{"formula": "Pd5Ag2Cu2Sn3", "sg": "No. 44", "xc": "r²SCAN", "a [Å]": 3.990, "b lattice parameter [Å]": 11.95, "length of lattice vector c [Å]": 8.205, "mass per unit volume [g/cc]": 10.45, "mean nearest-neighbour distance [Å]": 2.731, "average distance between Cu and its 12 nearest neighbours [Å]": 2.851}
{"formula": "AgInTe2", "sg": "I-42d", "case": "Mo substituting for Ag, 25% Mo", "xc": "r²SCAN", "a [Å]": 6.510, "length of lattice vector c [Å]": 13.00}
{"formula": "FeCo2PtNi4", "sg": "No. 99", "xc": "r²SCAN", "a [Å]": 3.567, "length of lattice vector c [Å]": 7.181}
{"formula": "Ga2Al2B3P7", "sg": "No. 8", "xc": "r²SCAN", "a [Å]": 6.202, "b lattice parameter [Å]": 3.581, "length of lattice vector c [Å]": 20.95}
{"formula": "YbPt3", "sg": "No. 221", "case": "Co_Pt defect, 1/24 substitution", "xc": "PBEsol", "a [Å]": 4.032, "mean distance between the dopant and its 12 nearest neighbours [Å]": 2.819, "volume change per atom [%]": -0.520}
{"formula": "ilmenite LiNbO3", "case": "Re_Nb defect, 1/8 substitution", "xc": "r²SCAN", "a [Å]": 5.199, "length of lattice vector c [Å]": 14.19, "mean distance between the dopant and its 6 nearest neighbours [Å]": 1.977, "volume change per atom [%]": -0.639}
{"formula": "Ba3Ta2TiO9", "sg": "No. 164", "case": "S_O defect (next to 2 Ta), 1/27 substitution", "xc": "r²SCAN", "a [Å]": 5.787, "length of lattice vector c [Å]": 7.113, "mean distance between the dopant and its 2 nearest neighbours [Å]": 2.338, "volume change per atom [%]": 2.603}
{"formula": "stannite Cu2ZnSiTe4", "sg": "I-42m", "case": "Co substituting for Zn, 1 in 4", "xc": "r²SCAN", "a [Å]": 5.970, "length of lattice vector c [Å]": 11.86, "mean distance between the dopant and its 4 nearest neighbours [Å]": 2.607, "volume change per atom [%]": -0.588}
{"formula": "rock-salt YS", "sg": "No. 225", "xc": "r²SCAN", "a [Å]": 5.525, "lab value": "a = 5.466 Å"}
{"formula": "Ca2LaY", "sg": "P4mm", "xc": "r²SCAN", "a [Å]": 3.824, "length of lattice vector c [Å]": 10.69, "mass per unit volume [g/cc]": 3.272, "mean nearest-neighbour distance [Å]": 3.688, "shortest interatomic distance [Å]": 3.576}
{"formula": "SrSiO3", "sg": "No. 221", "case": "Ag_Sr defect, 1/8 substitution", "xc": "r²SCAN", "a [Å]": 3.651, "mean distance between the dopant and its 12 nearest neighbours [Å]": 2.594, "volume change per atom [%]": -0.550}
{"formula": "pyrite-type PdN2", "sg": "Pa-3", "xc": "r²SCAN", "a [Å]": 5.028}